- orthorhombic AlNi₂Ca₂ in #71: MACE-MPA-0 (machine-learned potential) ΔEf -0.3 eV atom⁻¹
- cubic ordered ZrAs₀.₂₅P₀.₇₅ in #221: PBEsol compression modulus 143 GPa
- orthorhombic BiCuTe₃ in #36: HSE06 (remark: doubtful) hole effective mass (harmonic mean over directions) 0.380 m₀
- triclinic C₇H₇ClN₂S in #2, at 2 GPa: PBEsol+D3(BJ) calculated band-gap energy 3.2 eV
- rhombohedral Ga₄Au₃AgO₈ in #166, on the lattice of AgAu3In4O8: evGW@r2SCAN calculated band-gap energy 1.2 eV
- tetragonal ZnNi₉Sb₂ in #139, I4/mmm order with 67% unlike pairs: PBEsol ΔEf -0.2 eV atom⁻¹
- hexagonal FeGe, +2.4% uniaxial strain along [11-20], other dimensions held: PBEsol (remark: doubtful) E_strain 7.007 meV per atom
- monoclinic URbO₃Cl in #11: r²SCAN atomic volume 21 Å3/atom; vs experimental value: volume 20.88 Å³/atom (296 K, diffraction)
- rhombohedral AlCdSbSe in #160: PET-OMat-S (machine-learned potential) (remark: without LO-TO splitting) highest Γ-point phonon frequency 329 1/cm
- Hf4InC2Sb in P-6m2: PBEsol atomic volume 17 Å3/atom
- tetragonal BiLa₅Se₄ in #87: PBEsol atomic volume 29 Å3/atom
- trigonal Al₄In₂Sb₃As₃ in #156: PET-OMat-S (machine-learned potential) atomic volume 29 Å3/atom
- orthorhombic AuLaO₂ in #58, +1.5% biaxial strain in the (010) plane: optB88-vdW E_strain 3.920 meV per atom, direction-averaged in-plane stress σip (positive for tension) 2.290 GPa
- hexagonal InB₂N₃ in #176: evGW0@r2SCAN calculated band-gap energy 3.4 eV
- tetragonal InCuPdZr in #131: PET-OMAD-S (machine-learned potential) energy difference ΔE with respect to the F4̄3m ordered configuration 13.50 meV per atom
- monoclinic ordered CoCu₂Al₂.₅In₁.₅ in #5: PET-OMat-S (machine-learned potential) ΔEf -0.1 eV atom⁻¹